Computed values

We ran PET-OMat-S (machine-learned potential) on Cd3Hg5S7Se in P3m1 and found that its atomic volume is 27 Å³/atom.
We ran PET-OMat-S (machine-learned potential) on LaCu2Ga2 in P4/nmm and found that its atomic volume is 19 Å³/atom.
We ran r2SCAN on NaCl (+1.5% (110) biaxial strain) and found that its atomic volume is 22 Å³/atom. In the lab, unstrained NaCl (Fm-3m) shows a volume of 22.42 Å³/atom (295 K, diffraction).
We ran rev-vdW-DF2 on CdClI in C2/m and found that its atomic volume is 31 Å³/atom.
We ran HSE06 on MoWB in P4/mbm and found that its atomic volume is 12 Å³/atom.
We ran r2SCAN on BaSiCl6 in Fm-3m and found that its atomic volume is 36 Å³/atom.
We ran PET-OMat-S (machine-learned potential) on Pb3Be4S3Te4 in R3m and found that its atomic volume is 27 Å³/atom.
We ran PET-OMat-S (machine-learned potential) on Pt2AuSn4 in R-3m (+2% biaxial strain in the (0001) plane) and found that its atomic volume is 23 Å³/atom.
When Al5NAs2P2 in R3m is calculated with rVV10, the atomic volume is 20 Å³/atom.
We ran HSE06 on K3Na2AuO2Te in P-4m2 and found that its atomic volume is 27 Å³/atom.
When HfSn4S4Se6 in P3m1 (+2% (0001) biaxial strain) is calculated with LDA, the atomic volume is 24 Å³/atom.
We ran r2SCAN on Ga2S2Te in Immm and found that its atomic volume is 23 Å³/atom.
When Zr4C2TeSe in P-6m2 is calculated with PBEsol, the atomic volume is 17 Å³/atom.
We ran PBEsol on MnFeCo20Cu2 in Amm2 (remark: doubtful) and found that its atomic volume is 10 Å³/atom.
When ZrRh4Ga3 in R-3m (+1% biaxial strain in the (0001) plane) is calculated with r2SCAN, the atomic volume is 15 Å³/atom.
We ran r2SCAN on TlNa2Bi in Pmmn and found that its atomic volume is 28 Å³/atom.
We ran PBEsol on Be2Si2BiAs3 in C2 and found that its atomic volume is 21 Å³/atom.
When Nb6C5P in P-31m is calculated with SevenNet-0 (machine-learned potential), the atomic volume is 12 Å³/atom.
We ran PET-OMat-S (machine-learned potential) on chalcopyrite AgGaS2 and found that its atomic volume is 22 Å³/atom. In experiments on it, the volume is 21.30 Å³/atom (diffraction).
We ran EAM (force field) on Ta4Co7Ag in R-3m (-3% uniaxial strain along [1-100]) and found that its atomic volume is 14 Å³/atom.
We ran PBEsol on Cu2ZnSnS4 in I-42m (uniaxially strained by +2.25% along [110]) and found that its atomic volume is 20 Å³/atom. In experiments on unstrained Cu2ZnSnS4 (I-4), the volume is 20.02 Å³/atom (293 K, diffraction).
We ran PET-OMAD-S (machine-learned potential) on Ga2Al2PAs3 in P3m1 (uniaxially strained by +2% along [0001]) and found that its atomic volume is 22 Å³/atom.
We ran HSE06 on Pb4CdTe5 in C2/m (at a pressure of 6 GPa) and found that its atomic volume is 30 Å³/atom.
We ran PBEsol on VWB4 in Pmmm (+2% uniaxial strain along [100]) and found that its atomic volume is 8 Å³/atom.
We ran PBEsol on Mo2Ni in I4/mcm (-1.6% (001) biaxial strain) and found that its atomic volume is 14 Å³/atom.
When MnSnSe4 in P2/m (magnetic configuration: parallel) is calculated with LDA, the atomic volume is 22 Å³/atom.
We ran rVV10 on Al3GaGe4Se4 in R-3m and found that its atomic volume is 25 Å³/atom.
When rock salt InP in Fm-3m is calculated with rSCAN, the atomic volume is 21 Å³/atom. As measured, InP (F-43m) has a volume of 25.03 Å³/atom (diffraction).
We ran MACE-MPA-0 (machine-learned potential) on MnRhCoSi in F-43m (-1% (001) biaxial strain) and found that its atomic volume is 12 Å³/atom.
We ran rVV10 on C6Cl4O2 in P2_1/c (+1.5% (001) biaxial strain) and found that its atomic volume is 17 Å³/atom. When unstrained C6Cl4O2 (P21/c) is measured, the volume is 17.01 Å³/atom (100 K, diffraction).
When Sc4SnSbTe2 in P2/m is calculated with MACE-MPA-0 (machine-learned potential), the atomic volume is 26 Å³/atom.
We ran r2SCAN on Zr2Sn in Pnma and found that its atomic volume is 22 Å³/atom.